| Crystal | Symmetry | System | Method | Remark | Result | expt. |
|---|---|---|---|---|---|---|
| tetragonal GaN$_{2}$Sc | P4/mmm | at the lattice parameters of ScInN$_{2}$ | WC | doubtful | electronic density of states near the Fermi level (within about 0.2 eV) 0.061 states/eV per atom | - |
| trigonal S$_{2}$Se$_{2}$TaW | P3m1 | - | PBE+D3(BJ) | - | volume per atom 19 A^3/atom | - |
| tetragonal Au$_{2}$LiN | P4/mmm | - | DFT (LDA) | without LO-TO splitting | highest Γ-point phonon frequency 741 1/cm | - |
| CoCu5 | P-3m1 | - | EAM (force field) | - | elastic modulus C$_{44}$ 43.51 GPa; ν$_{VRH}$ 0.330; polycrystalline longitudinal sound velocity 4.797 km/s; v$_{t}$ (polycrystal) 2.414 km/s; Θ$_{D}$ (elastic) 354.9 K | - |
| rhombohedral AlInO$_{3}$ | R3c | ε = -4.5% along [11-20], all other strain components zero | DFT (LDA) | without LO-TO splitting | highest Γ-point phonon frequency 751 1/cm | - |
| monoclinic HfO$_{4}$Si | P2 | uniaxial [010] strain of -0.75% | DFT-PBEsol | - | effective mass of electrons 0.61 m_0 | - |
| tetragonal GeO$_{4}$Zr | P-4m2 | - | DFT-PBEsol | - | calculated minimum direct energy gap 0.976 eV | - |
| rhombohedral Ge$_{2}$PbSn | R3m | - | SCAN | doubtful: it includes the strain energy of another functional's geometry | heat of formation 0.1 eV/atom | - |
| zinc-blende AlP | F-43m | - | DFT-PBEsol | - | ν$_{VRH}$ 0.276; Vickers hardness (empirical model) 6.911 GPa; polycrystalline longitudinal sound velocity 7.933 km/s; v$_{t}$ (polycrystal) 4.412 km/s; Θ$_{D}$ (elastic) 534.8 K | microindentation hardness 5.5 GPa, Debye temperature 687 K (300 K) |
| rhombohedral AsGaInN | R3m | (0001)-plane biaxial strain: +2.4% | DFT-PBEsol | - | calculated band gap 0.0 eV | - |
| monoclinic HfO$_{4}$Ti | P2$_{1}$/c | - | SevenNet-0 (machine-learned potential) | - | volume per atom 12 A^3/atom | - |
| PtAuNi2Si2 | P3m1 | - | PET-OMat-S (machine-learned potential) | - | lowest optical-branch frequency at the BZ center (negative for an imaginary mode) 75.45 1/cm | - |
| Ga4Te2SeS | - | freestanding sheet | HSE06@PBE | - | calculated minimum direct energy gap 2.311 eV | - |
| orthorhombic CoCu$_{3}$ | Cmmm | (001)-plane biaxial strain: +3% | MS2 | - | magnetic moment 0.5 μB/atom | - |
| hexagonal Au$_{3}$PtTh$_{2}$ | P-6m2 | - | MACE-MPA-0 (machine-learned potential) | - | lowest optical-branch frequency at the BZ center (negative for an imaginary mode) 37.81 1/cm | - |
| IrCo2Al | P4/mmm | - | DFT (LDA) | - | magnetic moment 0.5 μB/atom | - |
| orthorhombic O$_{8}$SiSn$_{2}$Ti | Cmm2 | - | DFT-PBE | - | volume per atom 11 A^3/atom | - |
| SmMn2Si2 | I4/mmm | - | PBEsol+U | - | calculated band gap 0.0 eV | - |
| rhombohedral Al$_{2}$LaO$_{6}$Y | R32 | (0001)-plane biaxial strain: +0.5% | HSE06@PBE | - | calculated band gap 6.7 eV | - |
| trigonal Ge$_{2}$PbSi | P3m1 | uniaxial [1-100] strain of -0.8% | RPBE | - | calculated band gap 0.0 eV | - |
| rhombohedral C$_{2}$MgNa$_{2}$O$_{6}$ | R-3 | pressurized to 2.5 GPa | PET-MAD-S 1.6 (machine-learned potential) | - | volume per atom 10 A^3/atom | C2MgNa2O6 (R-3) at ambient pressure: volume 10.54 Å³/atom (diffraction) |
| trigonal C$_{2}$ClSc$_{3}$ | P-3m1 | - | DFT-PBEsol | - | lattice parameter a 3.360 Å; unit-cell parameter c 8.906 Å; ρ$_{calc}$ 3.705 g/cm³; mean nearest-neighbour distance 2.328 Å | - |
| trigonal As$_{2}$CdO$_{6}$ | P-31m | (0001)-plane biaxial strain: +3% | DFT-PBE | - | mean electronic dielectric constant ε$_{∞}$ 4.455; n$_{avg}$ (long-wavelength limit, mean over directions) 2.111 | - |
| monoclinic GeNb$_{3}$Si$_{3}$Ta | Pm | uniaxial [001] strain of +2.4% | DFT-r2SCAN | - | volume per atom 16 A^3/atom | - |